Experiment gives LaCuO3 (P4/mmm) a volume of 11.59 Å³/atom (diffraction).
Task: estimate the r2SCAN result for LaCuO3 [Imma].
Answer: V/N 11 A^3/atom

Q: What does optB86b-vdW give for SbCl5·H2O [P1]?
A: The V/N is 23 A^3/atom.

Q: What does HSEsol give for tetragonal Zn2BaAs2?
A: The calculated minimum vertical gap between the valence and conduction bands is 0.62 eV, the density ρ is 6.20 g/cm^3 and the energy relative to competing phases is 25 meV/atom.

When PtB (hexagonal, P63/mmc) is measured, the density is 17.25 g/cm³ (theoretical density).
Q: What does PBE give for PtB (platinum monoboride) [R-3m]?
A: The density ρ is 14.49 g/cm^3, the cohesive energy Ec is 6.07 eV per atom and the N(EF) is 0.20 per eV per atom.

Q: What does r2SCAN give for Pd2Ho2SbTe [P-4m2] (remark: 4f moments left out)?
A: The net magnetic moment μ is 0.0 μB per atom.

Task: estimate the r2SCAN result for FeRbCl3 [I4/mcm].
Answer: enthalpy of formation -1.6 eV per atom

Task: estimate the HSE06 result for PtLu2BaO5 [P4/mbm].
Answer: calculated minimum vertical gap between the valence and conduction bands 4.18 eV

Task: estimate the r2SCAN+rVV10 result for ReO3Cl [P2_1/c].
Answer: V/N 18 A^3/atom